Calculated properties

| Compound | Space group | System | Method | Remark | top zone-centre optical mode [cm⁻¹] | expt. |
|---|---|---|---|---|---|---|
| tetragonal FeSn$_4$ | P4/mcc | - | DFT-PBEsol | without LO-TO splitting | 259 | - |
| HfZr2Ru4Ge2Si2 | Immm | - | PET-OMat-S (machine-learned potential) | without LO-TO splitting | 417 | - |
| Mn2Fe5Co | Imm2 | - | MEAM (force field) | without LO-TO splitting | 275 | - |
| 9R-barium germanate | - | - | DFT-PBEsol | without LO-TO splitting | 715 | - |
| trigonal CdHgSTe | P3m1 | +0.5% biaxial strain in the (11-20) plane | PET-MAD-S 1.6 (machine-learned potential) | without LO-TO splitting | 234 | - |
| V2PtNi3 | P4/mmm | - | DFT-HSE06 | without LO-TO splitting | 293 | - |
| monoclinic hafnium germanate | C2/m | - | SevenNet-0+D3(BJ) (machine-learned potential) | without LO-TO splitting | 905 | - |
| orthorhombic Fe$_5$RuPd$_4$ | Cmmm | - | MACE-MPA-0 (machine-learned potential) | without LO-TO splitting | 201 | - |
| CaNiO | P42/mmc | - | DFT-PBEsol | without LO-TO splitting | 744 | - |
| K3RbHgP2 | R3m | - | PET-MAD-S 1.6 (machine-learned potential) | without LO-TO splitting | 324 | - |
| CdIn7 | Fm-3m | - | SevenNet-l3i5 (machine-learned potential) | without LO-TO splitting | 72 | - |
| B1 cadmium oxide | - | +0.75% uniaxial strain along [001] | DFT (LDA) | without LO-TO splitting | 276 | unstrained CdO (rocksalt, Fm-3m): highest zone-centre phonon 262 cm⁻¹ (infrared measurements) |
| C17H13F3O5S | P-1 | at 1 GPa | HSE06+D3(BJ) | without LO-TO splitting | 3276 | - |
| cubic TaFe$_4$Cd | F$\bar{4}$3m | - | DFT-PBEsol | without LO-TO splitting | 366 | - |
| monoclinic Cu$_4$HgSn | C2/m | - | PET-MAD-S 1.6 (machine-learned potential) | without LO-TO splitting | 197 | - |
| rhombohedral CaTiCl$_6$ | R$\bar{3}$m | - | PET-MAD-S 1.6 (machine-learned potential) | without LO-TO splitting | 374 | - |
| tetragonal InAlB$_2$N$_4$ | I$\bar{4}$2m | - | MACE-MPA-0 (machine-learned potential) | without LO-TO splitting | 870 | - |
| hexagonal PuIn$_2$ | P6/mmm | - | DFT-PBEsol | not the ground state; without LO-TO splitting | 150 | - |
| tetragonal Mg$_2$Hg$_3$Se$_5$ | I$\bar{4}$m2 | - | PET-MAD-S 1.6 (machine-learned potential) | without LO-TO splitting | 302 | - |
| Zr5WZn2 | I4/mmm | - | PET-OMAD-S (machine-learned potential) | without LO-TO splitting | 190 | - |
| Nb4MoSi3 | I4/mcm | - | SevenNet-l3i5 (machine-learned potential) | without LO-TO splitting | 398 | - |
| YScIn6 | P4/mmm | - | PET-MAD-S 1.6 (machine-learned potential) | without LO-TO splitting | 178 | - |
| tetragonal Ta$_8$Re | I4/mmm | - | DFT-PBEsol | without LO-TO splitting | 166 | - |
| hexagonal triiron nitride | P$\bar{6}$m2 | - | MACE-MPA-0 (machine-learned potential) | without LO-TO splitting | 392 | - |
| trigonal SrBa$_3$Au$_4$ | P3m1 | - | PET-OMAD-S (machine-learned potential) | without LO-TO splitting | 120 | - |
| PtZnPb2O6 | R3 | - | PET-OMat-S (machine-learned potential) | without LO-TO splitting | 565 | - |
| rhombohedral Pb$_2$CdSnSe$_4$ | R3m | - | PET-MAD-S 1.6 (machine-learned potential) | without LO-TO splitting | 164 | - |
| TaNbAs2 | Imm2 | -2.4% biaxial strain in the (001) plane | DFT-r2SCAN | without LO-TO splitting | 279 | - |
| cubic MoPtPdCu | F$\bar{4}$3m | - | PET-OMat-S (machine-learned potential) | without LO-TO splitting | 173 | - |
| tetragonal V$_2$Co | I4/mcm | - | DFT-PBEsol | without LO-TO splitting | 395 | - |
| orthorhombic Al$_7$P$_3$AsSb$_3$ | Imm2 | - | PET-OMAD-S (machine-learned potential) | without LO-TO splitting | 340 | - |
| cubic MgTiNi$_4$ | F$\bar{4}$3m | - | SevenNet-l3i5 (machine-learned potential) | without LO-TO splitting | 350 | - |